Simulation summary

Within PBE0, Cd1 Se1 Te1 Zn1 in P3m1, trigonal is found to have a theoretical bandgap of 2.34 eV.
Within B1WC, Cl12 Re1 Te2 in P-1, triclinic (under uniaxial strain of -2.4% in the [001] direction) is found to have a theoretical bandgap of 2.11 eV.
Mg1 Na4 Se8 Si2 Zn1 in Amm2, orthorhombic (pressure: 2 GPa) was studied in mBJ, where its theoretical bandgap equals 2.75 eV.
Hf2 S3 Se1 in Fmm2, orthorhombic (pressure: 12 GPa) was studied in rVV10, where its theoretical bandgap equals 0.00 eV.
Al1 Cd1 Mg6 in P4/mmm, tetragonal was studied in HSEsol, where its theoretical bandgap equals 0.00 eV.
O6 Sc1 Ta1 Zr1 in P4₂nm, tetragonal was studied in hybrid DFT (HSE06), where its theoretical bandgap equals 4.90 eV.
Within hybrid DFT (HSE06), La2 O7 Si2 in Fd-3m, cubic is found to have a theoretical bandgap of 5.78 eV.
alpha-SnSe in Pnma (+1.5% uniaxial strain along [001]) was studied in r2SCAN+rVV10, where its theoretical bandgap equals 0.87 eV. When unstrained SnSe (orthorhombic GeSe-type, Pnma) is measured, the band gap is 0.92 eV.
Within DFT (r2SCAN), Ba3 Ge2 Si2 in Immm, orthorhombic (biaxial ε_∥ = +0.75%, (001) plane) is found to have a theoretical bandgap of 0.00 eV.
Within OFR2, C2 Cr3 in P4/mbm, tetragonal (biaxial ε_∥ = +0.5%, (110) plane) is found to have a theoretical bandgap of 0.00 eV. Experimentally, unstrained C2 Cr3 (Pnma) has a band gap of 0 eV (metallic, no gap).
C₁₈H₁₀Cl₂P₂O₄ in P2₁/c, monoclinic was studied in HSE06+D3(BJ), where its theoretical bandgap equals 0.00 eV.
Within DFT (r2SCAN), PtNi3O6 in R3 (remark: not the ground state) is found to have a theoretical bandgap of 0.32 eV.
F6 Ti1 Y1 in Fm-3m, cubic (+1% biaxial strain parallel to (110), zero out-of-plane strain) was studied in DFT (r2SCAN) (remark: doubtful: the run may have ended in a false, metastable or unconverged electronic or spin state), where its theoretical bandgap equals 0.00 eV.
C₅₀H₄₈N₆S₂ in P-1, triclinic was studied in SCC-DFTB+LJ (tight binding), where its theoretical bandgap equals 0.79 eV.
Within rVV10, C6 F1 I2 N3 O6 in C2, monoclinic (under uniaxial strain of -2% in the [001] direction) is found to have a theoretical bandgap of 1.60 eV.
O1 Ta1 in I-4m2, tetragonal was studied in hybrid DFT (HSE06), where its theoretical bandgap equals 0.00 eV.